At the PBEsol level, rhombohedral Ru$_{6}$Pt in R$\bar{3}$m shows a bulk modulus of 332 GPa.
According to PBEsol, scheelite-type BaWO4 in I41/a has a bulk modulus of 63 GPa. As measured, it has a bulk modulus of 52 GPa (scheelite, 300 K, powder x-ray diffraction under pressure).
At the r²SCAN level, Hf4Zr2GaSb2 in Amm2 shows a bulk modulus of 125 GPa.
At the PET-OMAD-S (machine-learned potential) level, parkerite-type Rh$_{3}$Bi$_{2}$Se$_{2}$ shows a bulk modulus of 71 GPa.
According to PET-OMat-S (machine-learned potential), trigonal MgPb$_{3}$Sn$_{2}$Se$_{6}$ in P3m1 has a bulk modulus of 47 GPa.
At the PET-MAD-S 1.6 (machine-learned potential) level, rhombohedral Sr$_{2}$PAt in R$\bar{3}$m shows a bulk modulus of 26 GPa.
According to PET-OMat-S (machine-learned potential), Cu2ZnSiSSe3 in Cm has a bulk modulus of 67 GPa.
At the LDA level, orthorhombic Ag$_{2}$SiS$_{3}$ in Cmc2$_{1}$ shows a bulk modulus of 70 GPa.
According to SevenNet-l3i5 (machine-learned potential), Ba2Au6Tl5In in Pm has a bulk modulus of 34 GPa.
At the PBEsol level, cubic Sn$_{6}$SiO$_{8}$ in F$\bar{4}$3m shows a bulk modulus of 42 GPa.
According to r²SCAN, monoclinic SrScAu$_{2}$Zn$_{2}$ in C2/m has a bulk modulus of 69 GPa.
According to PET-OMat-S (machine-learned potential), GaScInN3 in Cc has a bulk modulus of 136 GPa.
According to PET-OMAD-S (machine-learned potential), hexagonal ZrPtZn in P$\bar{6}$2m has a bulk modulus of 152 GPa.
At the r²SCAN level, rhombohedral Hf$_{2}$PtNiSi$_{2}$ in R3m shows a bulk modulus of 168 GPa.
According to PET-OMAD-S+D3(BJ) (machine-learned potential), trigonal Rb$_{2}$NaIrCl$_{6}$ in P$\bar{3}$m1 has a bulk modulus of 13 GPa.
At the SevenNet-l3i5 (machine-learned potential) level, CaAlAsO in P63mc shows a bulk modulus of 55 GPa.
At the PBEsol level, monoclinic ZrGe$_{3}$O$_{8}$ in P2 shows a bulk modulus of 217 GPa.
According to PBEsol, tetragonal Na$_{2}$CrO$_{4}$ in I$\bar{4}$2m has a bulk modulus of 27 GPa.
At the PBEsol level, trigonal CsPbTlBr$_{6}$ in P312 shows a bulk modulus of 10 GPa.
At the EAM (force field) level, monoclinic Mo$_{4}$Pd$_{5}$Pt$_{3}$ in C2 shows a bulk modulus of 170 GPa.
At the PBEsol level, tetragonal Ti$_{2}$NiSi$_{2}$ in P4/mbm shows a bulk modulus of 172 GPa.
According to PET-OMat-S (machine-learned potential), tetragonal RuRh$_{4}$Pt$_{4}$ in I4/mmm has a bulk modulus of 245 GPa.
According to r²SCAN, tetragonal NiPtSi$_{4}$ in P4/mmm has a bulk modulus of 159 GPa.
At the EAM (force field) level, rhombohedral Ag$_{3}$Cu$_{4}$ in R$\bar{3}$m shows a bulk modulus of 140 GPa.